DFT results

compound & symmetry & system & functional & V/N [Å3/atom] & measured \\
\hline
rhombohedral AgBiTe$_{2}$ & R$\bar{3}$m, rhombohedral & starting from the R$\bar{3}$m structure & PET-OMAD-S (machine-learned potential) & 28.2 & AgBiTe2 (P-3m1): volume = 29.89 Å³/atom (diffraction) \\
cubic LiZrPdAl & F$\bar{4}$3m, cubic & - & rMS-RPBEl & 16.0 & - \\